Simulation summary

According to r²SCAN+rVV10 with HSE06 band edges, monolayer α-In2Se3 (tetrahedral In down) on Pt(111) (remark: this method failed a lab check: a barrier's change between two contacts, against spectra) has a Schottky barrier height for electrons of 0.644 eV and a Schottky barrier height for holes of 0.893 eV.
At the r²SCAN level, TiIr5Si [P4/mmm] shows a computed band gap of 0.00 eV.
At the r²SCAN with HSE06 band edges level, HfPt on amorphous Al2O3 (remark: a learned potential made the glass; doubtful) shows a Schottky barrier height for holes of 4.42 eV.
At the r²SCAN+rVV10 level, the cubic NbC(100)/A15 W(100) interface shows an ideal work of separation (W_sep) of 3.95 J/m2, a minimum distance across the interface d_min of 2.22 Å and a contact potential difference of -1.46 eV.
At the HSE06 + SOC level, In0.3125Al0.6875P/AlP on GaAs(001) shows a CBO (second layer relative to the first layer) of -0.286 eV, a VBO (first layer relative to the second layer) of 0.0853 eV, a computed Eg(first layer) of 2.09 eV and a computed Eg(second layer) of 1.89 eV.
At the r²SCAN level, Sr3Cu2Sc2O5S2 [No. 139] shows a formation energy per atom of -2.66 eV atom⁻¹.
According to HSE06 + SOC, MgTe/CdTe on CdTe(001) has a CBO (second layer relative to the first layer) of -1.01 eV, a VBO (first layer relative to the second layer) of -0.663 eV, a computed Eg(first layer) of 2.93 eV and a computed Eg(second layer) of 1.27 eV.
At the r²SCAN level, CaRu on an a-Al2O3 substrate (remark: a learned potential made the glass; this method failed a lab check: effective work function on HfO₂) shows an effective metal work function of 3.29 eV.
According to r²SCAN+rVV10, the bct In(001)/monoclinic HfO2(11-1) interface has a minimum distance across the interface d_min of 2.18 Å and an interface dipole potential of 0.0134 eV.
According to r²SCAN, amorphous SiO2/HfO2 with an oxide layer of 75% Al and 25% P (remark: a learned potential made the glass) has a ΔVth of 0.041 V, a thickness increment Δt of 2.42 Å and a ΔE per cation vs. crystalline oxide of 0.060 eV.
According to r²SCAN, Na5Mg6Zn4Al5S20 [No. 8] has a formation energy per atom of -1.30 eV atom⁻¹.
According to r²SCAN, Sc3MgN (1 1 0) [No. 221] has a WF of 3.55 eV.
According to r²SCAN+rVV10, the L12 TmIn3(100)/cubic BaS(100) interface, lattice match 2 has a minimum distance across the interface d_min of 2.77 Å and an interface dipole potential of 1.57 eV.
According to r²SCAN+rVV10, the hexagonal Tc(10-11)/hexagonal GaN(11-20) interface has a minimum distance across the interface d_min of 1.99 Å and an interface dipole potential of 0.428 eV.
At the HSE06 level, BeGeN2 [No. 122] shows a computed lowest direct bandgap of 4.50 eV and a computed band gap with SOC of 4.44 eV. In the lab, BeGeN2 (Pmc21) shows a band gap of 4.9 eV (powder, diffuse reflectance).
According to r²SCAN+rVV10 with HSE06 band edges, a film of cubic CoCr2O4(111) on α-Li2O(111) has a VBO (film relative to the substrate) of 0.454 eV and a CBO (film relative to the substrate) of -2.36 eV.